Simulation summary

[DD-RSH-CAM] Ni3ZnO7 (R-3), +2% biaxial strain in the (0001) plane, other dimensions held: calculated energy gap = 2.8 eV
[r²SCAN] Bi3 Sb1 Tl4 (I4/mmm): DOS near EF (about ±0.2 eV) = 0.429 states/eV per atom
[GGA-PBEsol] La2Ir3CuZn4 (P-4m2): wavenumber of the lowest-lying optical phonon at the Brillouin zone centre (negative if imaginary) = 44.25 cm^-1
[rigid-ion Morse (force field)] Ba1 Fe4 O7 (P6_3/m), +2.25% axial strain in the [1-100] direction (remark: not the ground state): elastic strain energy = 2.737 meV atom⁻¹, uniaxial stress (tension positive) = 2.994 GPa
[OFR2] Ir1 Nb1 Si1 (P-62m): atomic volume = 15 Å3/atom; vs experiment: Ir1 Nb1 Si1 (Pnma): volume 14.76 Å³/atom (diffraction)
[DFT-LDA] Ba1 Br1 Lu1 Te2 (P4/mmm): direction-averaged hole mass mh (harmonic mean) = 0.313 m₀, Hill shear modulus = 22.39 GPa, Hill-averaged Young's modulus = 57.63 GPa, C11 = 95.71 GPa, C12 = 22.52 GPa
[rSCAN] Al2 Pb1 Rb2 Sn1 (P4mm) (remark: doubtful): DOS near EF (about ±0.2 eV) = 0.165 states/eV per atom
[HSE] Al3 As5 B2 (Imm2): atomic volume = 19 Å3/atom